With DFT (r2SCAN), we obtain for Pb3ZnS4 (P4/mmm) a calculated minimum direct energy gap of 0.574 eV. With mBJ, we obtain for ordered Sc₀.₅In₀.₂₅Ga₀.₂₅N (P2/m, no. 10) (+0.8% biaxial strain parallel to (001)) a calculated minimum direct energy gap of 2.763 eV. Calculations on Rb4KH5 (R-3m) (on the lattice of Cs4KH5) with DFT-PBEsol yield a calculated minimum direct energy gap of 2.820 eV. Calculations on ZnAl2O4 spinel (Fd-3m) (-1% biaxial strain in the (110) plane) with hybrid DFT (HSE06) yield a calculated minimum direct energy gap of 6.034 eV. Calculations on LuH2O2Cl (P21/m) with ωB97X yield a calculated minimum direct energy gap of 11.52 eV. With SOGGA, we obtain for wurtzite ZnTe (P63mc) a calculated minimum direct energy gap of 1.353 eV. In the lab, ZnTe (P63mc) shows a band gap of 2.3 eV (nanostructure, micro-photoluminescence of single nanowires at room temperature). Calculations on BaHOCl (P6₃mc, no. 186) (with the lattice vectors of BaHOBr) with hybrid DFT (HSE06) yield a calculated minimum direct energy gap of 6.230 eV. With DD-RSH-CAM, we obtain for BTaO₄ (I4₁/amd, no. 141) a calculated minimum direct energy gap of 6.368 eV. Calculations on magnesium vanadium oxide (Mg₃VO₄) (P2/c, no. 13) (-2.4% biaxial strain parallel to (100)) with r²SCAN0 yield a calculated minimum direct energy gap of 5.051 eV and a largest local magnetic moment (spin contribution) of 2.602 Bohr magnetons. With evGW0@r²SCAN, we obtain for rubidium sodium magnesium oxide (RbNaMgO₂) (C2/c, no. 15) (+3% biaxial strain parallel to (001)) a calculated minimum direct energy gap of 5.116 eV. Calculations on Zn4Si3GeN8 (P1) (at 3 GPa) with DFT (r2SCAN) yield a calculated minimum direct energy gap of 3.724 eV. Calculations on Zr₃S₂Se₄ (P3̄m1, no. 164) with DFT (LDA) yield a calculated minimum direct energy gap of 0.619 eV.